Simulation summary

PBE+U gives BiCrNi2O6 (Ama2, #40) a formation energy from the elements of -1.50 eV/atom.

PBE+D3(BJ) predicts that AuBiAsBr (R3m, #160) has a computed energy gap of 0.00 eV.

BLYP gives Ge5C3 (P-43m) an empirically estimated Vickers hardness of 13.60 GPa, a longitudinal acoustic velocity (polycrystalline average) of 6.472 km/s, a transverse wave speed cT in a polycrystalline solid of 4.152 km/s and an elastic-constant Debye temperature TD of 540.5 K.

MACE-MPA-0 (machine-learned potential) predicts that B3AlN2As2 (P3m1, #156) has an elastic constant C11 of 130.7 GPa, an elastic constant C12 of 217.9 GPa, an elastic constant C13 of 112.5 GPa, an elastic constant C33 of 357.4 GPa and an elastic constant C44 of 46.31 GPa.

DFT-LDA gives CsSb2Se6 (Fd-3m, #227) an average DOS within approximately ±0.4 eV of the Fermi level of 0.573 states/eV per atom.

LAK predicts that MgHfSi2O7 (C2, #5) (+3% [010] uniaxial strain) has a computed minimum direct energy gap of 5.274 eV.

GGA-PBEsol predicts that Ca2MgH4P2O10 (P-1) (-1% biaxial strain in the (001) plane) has an atomic volume of 9.6 Å³/atom. Measurements on unstrained Ca2MgH4P2O10 (P-1) find a volume of 9.77 Å³/atom (diffraction).

PW91 predicts that GeSn7 (P-43m, #215) has an atomic volume of 35.1 Å³/atom.

PET-MAD-S 1.6 (machine-learned potential) gives Zr3Ag3Hg2 (Pmm2, #25) (at p = 2 GPa) an atomic volume of 19.8 Å³/atom.

DFT-LDA gives HgZnSTe (R3m, #160) an atomic volume of 25.3 Å³/atom.

GGA-PBEsol gives CoNiCu (C2, #5) (under biaxial strain of -4.5% in the (010) plane, other dimensions fixed) (remark: doubtful) a strain energy of 76.80 meV per atom.

r²SCAN predicts that LaCeCu2Sn2 (P-6m2) has a computed energy gap of 0.00 eV.

PBE+D3(BJ) gives Sn2SSe3 (P2/m, #10) ((001) plane strained biaxially by +3.6%) a maximum distance from Se to its first-shell neighbors of 2.761 Å and a lattice strain Δd/d0 of the (001) planes of -4.613 %.

DFT-LDA predicts that WZrS2Te2 (P-6m2, #187) (using the WReS2Te2 cell parameters) has an average DOS within approximately ±0.2 eV of the Fermi level of 0.671 states/eV per atom.

GGA-PBE gives GeSi3O8 (P-4m2, #115) (at p = 6 GPa) a lattice parameter a of 5.281 Å, a cell parameter along the c axis of 7.516 Å, a density of 2.257 g/cm^3 and a mean nearest-neighbour distance of 1.602 Å.

PET-MAD-S 1.6 (machine-learned potential) gives K2TlIn (F-43m, #216) (-2.4% [110] uniaxial strain) a strain energy of 1.267 meV per atom and a σ (uniaxial, tension positive) of -0.538 GPa.

MACE-MPA-0 (machine-learned potential) predicts that SiGeO2S2 (Cmmm, #65) has a bulk modulus K of 92 GPa.

PET-OMat-S (machine-learned potential) predicts that Pt2Ti2GeSi3 (Pm, #6) has a G_Hill of 47.75 GPa and a polycrystalline Young's modulus (Hill) of 127.5 GPa.

MACE-MPA-0 (machine-learned potential) predicts that Ba3HfTi2O9 (P4mm, #99) has a lowest zone-centre optic mode frequency (negative when imaginary) of -268.2 cm-1.

r²SCAN predicts that hedenbergite (CaFeSi2O6) (-2.25% [001] uniaxial strain) has an atomic volume of 11.1 Å³/atom. When unstrained CaFeSi2O6 (C2/c) is measured, the volume is 11.25 Å³/atom (diffraction).

GGA-PBE gives CsRbO (F-43m, #216) ((001) plane strained biaxially by -1%) an atomic volume of 29.0 Å³/atom.

GGA-PBEsol gives Al4PAs3 (Pmm2, #25) a G_Hill of 40.84 GPa, a polycrystalline Young's modulus (Hill) of 103.9 GPa, a Poisson's ratio νH in the Hill approximation of 0.272, an empirically estimated Vickers hardness of 6.167 GPa and a longitudinal acoustic velocity (polycrystalline average) of 6.207 km/s.

GGA-PBE gives Pb2HfZrO6 (P4/mmm, #123) (at p = 5 GPa) a lowest zone-centre optic mode frequency (negative when imaginary) of -114.9 cm-1.

AM05 gives monoclinic Nb6C5 ((001) plane strained biaxially by +2.4%) an average DOS within approximately ±0.4 eV of the Fermi level of 0.355 states/eV per atom.

EAM (force field) predicts that CoCu3Al3 (R3m, #160) ((0001) plane strained biaxially by +2.4%) (remark: doubtful: it relaxed to a cell whose proportions differ from the given one's by over 8%) has a strain energy of 7.666 meV per atom and a direction-averaged in-plane stress σip (positive for tension) of 3.618 GPa.

SCAN predicts that BeGeP2 (I-42d, #122) (+1.5% [001] uniaxial strain) has a strain energy of 1.651 meV per atom and a σ (uniaxial, tension positive) of 2.091 GPa.

Stillinger-Weber (force field) gives Zn2SSe (P3m1, #156) (ε = +2% along [11-20], all other strain components zero) a strain energy of 3.074 meV per atom and a σ (uniaxial, tension positive) of 2.320 GPa.

GGA-PBE gives TiVNbN3 (P3m1, #156) an average DOS within approximately ±0.2 eV of the Fermi level of 0.581 states/eV per atom.

LDA+U gives MgZn2O3 (Cmc21) (+3% shear strain between [010] and [100]) a hole effective mass (harmonic mean over directions) of 0.910 m0.

revPBE gives GeHfO4 (P21/c, #14) a me* of 0.41 m0.

r²SCAN predicts that H12CuGeN2O6 (P-1, #2) has a me* of 3.38 m0.

GGA-PBE gives CrFeNi2P2 (P-62m, #189) ((0001) plane strained biaxially by +3%) an average DOS within approximately ±0.4 eV of the Fermi level of 0.745 states/eV per atom, a spin polarization near EF of -23.72 %, a max. atomic spin moment ms of 2.466 μ_B and a direction-averaged in-plane stress σip (positive for tension) of 6.060 GPa.